| crystal | symmetry | method | result | observed |
|---|---|---|---|---|
| cubic perovskite barium titanium oxide | - | AM05 | isotropic shear modulus 114 GPa; isotropic Young's modulus 281 GPa; isotropic Poisson's ratio 0.231; elastic constant C11 308 GPa; elastic constant C12 108 GPa; elastic constant C13 108 GPa | Young's modulus 120 GPa (cubic, ceramic, above Tc), C11 214 GPa (cubic), C12 140 GPa (cubic); BaTiO3 (P4mm): shear modulus 38 GPa (ceramic, 298 K, about 99% dense, ultrasonic), Poisson's ratio 0.3 (ceramic, poled, 5.55 g/cm3) |
| K2SO4 (sulfate of potash) | Pnma, no. 62 | r2SCAN+D4 | bulk modulus 36 GPa | - |
| Sr-åkermanite (distrontium magnesium disilicate) | P-42_1m, no. 113 | PBE0 | calculated band gap 7.0 eV | optical gap 7.29 eV (powder, 10 K, host exciton peak in synchrotron VUV excitation spectrum) |
| TiOBr | Pmmn | HSE06 hybrid DFT | volume 21 Å³ per atom | volume 18.77 Å³/atom (diffraction) |